{"formula": "Pb2SbTaO6", "sg": "Amm2", "xc": "DFT-PBEsol", "cell volume per atom [Å3/atom]": 15.4}
{"formula": "HfRh3", "sg": "Pm-3m", "case": "at 5 GPa", "xc": "rSCAN", "N(E) within ~0.2 eV of E_F [states/eV per atom]": 0.770, "average Fermi velocity [10⁵ m/s]": 4.818}
{"formula": "Ga", "sg": "I-43d", "case": "+1% biaxial strain in the (111) plane, other dimensions held", "xc": "LAK", "N(E) within ~0.2 eV of E_F [states/eV per atom]": 0.363}
{"formula": "HfMoO5", "sg": "Pmn21", "case": "uniaxial strain ∥ [010]: +2.4%, transverse dimensions constant", "xc": "HSE06@PBE", "calculated energy gap [eV]": 2.37}
{"formula": "ZnGePAs", "sg": "P3m1", "case": "on the lattice of ZnPbPAs", "xc": "DFT-PBEsol", "calculated energy gap [eV]": 0.00}
{"formula": "Ba2SbNbTe6", "sg": "P-3m1", "case": "at a pressure of 1 GPa", "xc": "DFT-PBEsol", "dilatation ΔV/V [%]": -3.490}
{"formula": "TiW", "sg": "P4/mmm", "xc": "PET-OMat-S (machine-learned potential)", "formation energy [eV/atom]": 0.15}
{"formula": "FeCoMnNi", "sg": "P4mm", "xc": "DFT (LDA)", "magnetic moment per atom [μB per atom]": 2.12, "experiment": "FeCoMnNi (fcc, Fm-3m): saturation moment per atom = 0.19 μB (as-cast, not at 0 K)"}
{"formula": "Zr2SiAs", "sg": "Pmn21", "xc": "TPSS", "remark": "doubtful: it includes the strain energy of another functional's geometry", "formation energy [eV/atom]": -0.92}
{"formula": "Sc4CdAs4S", "sg": "R3m", "xc": "PET-OMat-S+D3(BJ) (machine-learned potential)", "modulus of rigidity (Hill average) [GPa]": 3.97, "VRH Young's modulus [GPa]": 11.66, "elastic stiffness constant C11 [GPa]": 64.99, "elastic stiffness constant C12 [GPa]": 54.79, "elastic stiffness constant C13 [GPa]": 54.39, "elastic stiffness constant C33 [GPa]": 71.80}
{"formula": "Hf3Ti2Si3", "sg": "P63/mcm", "xc": "DFT (LDA)", "remark": "doubtful: it includes the strain energy of another functional's geometry", "formation energy [eV/atom]": -0.88}
{"formula": "Fe2Co3Ni3", "sg": "Pmmm", "case": "under biaxial strain of +3% in the (001) plane", "xc": "DFT-PBEsol", "cell volume per atom [Å3/atom]": 10.8}
{"formula": "Sn2SiGe3", "sg": "Cm", "xc": "revPBE", "remark": "doubtful: it includes the strain energy of another functional's geometry", "formation energy [eV/atom]": 0.09}
{"formula": "InAlAsP", "sg": "Pmm2", "xc": "PBE0@PBE", "calculated energy gap [eV]": 2.24}
{"formula": "LiMg2", "sg": "P-3m1", "xc": "DFT-PBEsol", "N(E) within ~0.2 eV of E_F [states/eV per atom]": 0.439, "modulus of rigidity (Hill average) [GPa]": 14.91, "VRH Young's modulus [GPa]": 38.05, "elastic stiffness constant C11 [GPa]": 51.96, "elastic stiffness constant C12 [GPa]": 28.92, "elastic stiffness constant C13 [GPa]": 7.92}
{"formula": "InI", "case": "sheet, uniaxial strain ε_yy = +0.5%, y in-plane and ⊥ shortest lattice vector", "xc": "DFT (LDA)", "remark": "doubtful", "directionally averaged hole effective mass (harmonic mean) [m_0]": 0.225}
{"formula": "CoIr3Si4", "sg": "Pm", "xc": "DFT-r2SCAN", "total density of states (TDOS) at E_F [states/eV per atom]": 0.401}
{"formula": "HfSi", "sg": "Cmmm", "xc": "DFT (LDA)", "cell volume per atom [Å3/atom]": 16.6, "experiment": "HfSi (Pnma): volume = 16.97 Å³/atom (diffraction)"}
{"formula": "WCu9Al2", "sg": "P-3m1", "case": "at a pressure of 2.5 GPa", "xc": "DFT-PBEsol", "cell volume per atom [Å3/atom]": 12.0}
{"formula": "Zr2TiPdSi4", "sg": "Pm", "case": "uniaxial strain ε = +1.5% along [001]", "xc": "DFT-r2SCAN", "cell volume per atom [Å3/atom]": 16.3}
{"formula": "HfAlC2", "sg": "R-3m", "case": "-1% biaxial strain in the (0001) plane", "xc": "optB88-vdW", "calculated energy gap [eV]": 0.00}
{"formula": "VS2", "case": "sheet, on the lattice of VSe2", "xc": "DFT-PBE", "largest local spin magnetic moment μ_spin [μB]": 1.033}
{"formula": "La4CoZnO8", "sg": "Cmmm", "xc": "PBE+U", "cell volume per atom [Å3/atom]": 14.0}
{"formula": "SbI3Cl8", "sg": "P-1", "case": "+0.5% uniaxial strain along [100]", "xc": "HSE06@PBE", "calculated energy gap [eV]": 1.82}